DFT results

We ran rMS-RPBEl on KCsH4N2 [Pm] and found that its calculated smallest direct gap is 2.708 eV.
We ran N12-SX on barium tin tetrafluoride [P4/mmm] and found that its calculated smallest direct gap is 5.522 eV.
When CaBaO2 [P4/mmm] is calculated with HSE, the calculated smallest direct gap is 3.528 eV.
When Mg2Cd5STe6 [R3m] (+2.4% biaxial strain in the (0001) plane) is calculated with HSE, the calculated smallest direct gap is 1.328 eV, the energy relative to the unstrained cell is 8.424 meV/atom and the mean in-plane stress, positive in tension is 1.651 GPa.
When B-Ta2O5 [C2/c] (at 6 GPa) is calculated with HISS, the calculated smallest direct gap is 5.814 eV. When Ta2O5 (Amm2) at ambient pressure is measured, the band gap is 4.0 eV (powder, diffuse reflectance).
When Sn2GeSSe5 [P3m1] is calculated with HSE12, the calculated smallest direct gap is 1.308 eV.
When CuLaMgP2 [P3m1] is calculated with r²SCAN, the calculated smallest direct gap is 1.436 eV.
When platinous sulfide [P42/m] is calculated with HSE, the calculated smallest direct gap is 1.349 eV. When PtS (tetragonal, B17, P42/mmc) is measured, the band gap is 0.64 eV (polycrystal, thermal gap, p-type).